DFT results

Formula; Symmetry; System; Method; Remark; Theoretical band gap [eV]; measured
BiSbSeTe2; P2/m; -; r²SCAN; -; 0.31; -
monoclinic In2Ga3AlAs6; C2, monoclinic; -; HSE06@PBE; -; 0.78; -
Ga2AlSbAs2; Imm2; -; HSE; -; 1.26; -
zinc-blende AlP(1 1 0); -; 13.5 Å slab; HSE; -; 1.80; bulk AlP (zincblende, F-43m): band gap 2.43 eV (300 K, indirect)
rhombohedral GeSb2S2Te2; R3m, rhombohedral; -; rSCAN; -; 0.26; -
RuAl; -; thin film exposing the (110) face, thickness of about 12 Å, with substitution of the outermost Al by Zr; rev-vdW-DF2; -; 0.00; -
monoclinic Ru2TeSe3; P21, monoclinic; -; PBE0; -; 1.62; -
orthorhombic Sb2Se3; Pnma, orthorhombic; two-dimensional (2D) nanosheet, 2-layer stack; HSE; doubtful: the step to a band edge, which was taken from another method's bands, may not hold here; 1.22; bulk Sb2Se3 (Pnma): band gap 1.18 eV (298 K)
2H-SiC(10-10); -; 10.7-Å-thick slab passivated with hydrogen; HSE06@PBE; -; 3.73; bulk SiC (2H, P63mc): band gap 3.2 eV
low cristobalite (SiO2); -; (0 0 1) slab, 5.3 Å slab; GGA-PBEsol; -; 3.38; bulk SiO2 (quartz, P3121): band gap 9.0 eV (approximate)
2H-MoTe2; P63/mmc; -; DFT-LDA; -; 0.69; band gap 0.85 eV (ionic gate spectroscopy)
AlGa3Te4; -; two-dimensional (2D) nanosheet; PBE0@PBE; -; 2.37; -